Task: estimate the AM05 result for In4As3Sb (space group R3m) (remark: doubtful: it includes the strain energy of another functional's geometry).
Answer: formation energy per atom -0.17 eV per atom

Task: estimate the AM05 result for KSbTe2 (space group No. 15) (remark: doubtful: it includes the strain energy of another functional's geometry).
Answer: formation energy per atom -0.47 eV per atom

Task: estimate the RPA@r2SCAN result for Fe4TiSi3 (space group No. 123).
Answer: formation energy per atom -0.46 eV per atom

Task: estimate the r2SCAN meta-GGA result for RbBiSeTe (space group No. 160).
Answer: formation energy per atom -0.81 eV per atom

Task: estimate the DFT (PBEsol) result for Zn4Hg2Se4TeS (space group No. 8).
Answer: formation energy per atom -0.45 eV per atom

Task: estimate the HSE06 hybrid DFT result for InGaP2 (space group R-3m).
Answer: formation energy per atom -0.25 eV per atom

Q: What does r2SCAN meta-GGA give for Cr6AlGe (space group No. 200) (remark: doubtful: the reference from which the result counts may be unsound)?
A: The formation energy per atom is 0.10 eV per atom.

Q: What does BEEF-vdW give for Mo6RhAg (space group No. 200)?
A: The formation energy per atom is 0.23 eV per atom.

Task: estimate the AM05 result for AgZn2InS4 (space group No. 121).
Answer: formation energy per atom -0.56 eV per atom

Task: estimate the RPA@r2SCAN result for Ca2GeSiN4 (space group No. 82).
Answer: formation energy per atom -1.03 eV per atom

Q: What does PET-OMAD-S (machine-learned potential) give for SrAs2SeS3 (space group No. 1)?
A: The formation energy per atom is -0.67 eV per atom.

Task: estimate the DFT (PBEsol) result for AgCu5Sn2 (space group No. 38).
Answer: formation energy per atom 0.02 eV per atom

Task: estimate the DFT (PBEsol) result for HfPd (space group No. 129).
Answer: formation energy per atom -0.64 eV per atom
Experiment gives HfPd (Cmcm) a formation enthalpy of -134.8 kJ/mol, or -0.6986 eV/atom (high-temperature mixing calorimetry at 1400 K).

Task: estimate the vdW-DF-cx result for PtAg5 (space group Cmmm).
Answer: formation energy per atom 0.00 eV per atom

Q: What does HSE06 hybrid DFT give for Zr4SnC2Sb (space group No. 187)?
A: The formation energy per atom is -0.94 eV per atom.

Task: estimate the r2SCAN+SOC result for Ba2SnS4 (space group No. 40).
Answer: formation energy per atom -1.70 eV per atom